* h-ScN: SevenNet-l3i5 (machine-learned potential) cell volume per atom 13.6 Å3/atom; vs expt.: ScN (Fm-3m): volume 10.94 Å³/atom (diffraction)
* Os2BSb (P2_1): SevenNet-l3i5 (machine-learned potential) (remark: doubtful: it relaxed to a cell whose proportions differ from the given one's by over 8%; without LO-TO splitting) maximum zone-center phonon frequency (no LO-TO splitting) 662 cm^-1
* WMoO6 (P4/mmm), at 10 GPa: DFT (PBEsol) dilatation ΔV/V -3.818 %
* rhombohedral CrCl3 (R-3): HSEsol net spin moment 0.00 Bohr magnetons per atom; vs expt.: saturation moment per atom 0.75 μB (rhombohedral low-temperature phase, in a saturating field, 2 K, magnetization)
* WMo3Te8 (Imm2): DFT (PBE) (remark: doubtful: it includes the strain energy of another functional's geometry) formation energy per atom -0.18 eV per atom
* MnGa2O4 (Fd-3m), +1.5% uniaxial strain along [110]: DFT (PBEsol) effective mass of electrons 0.26 m₀
* ErCo9In2 (P63/mmc): DFT (PBE) cell volume per atom 13.8 Å3/atom
* Ba2SnGeF8 (P4mm): r2SCAN+SOC calculated band gap 3.94 eV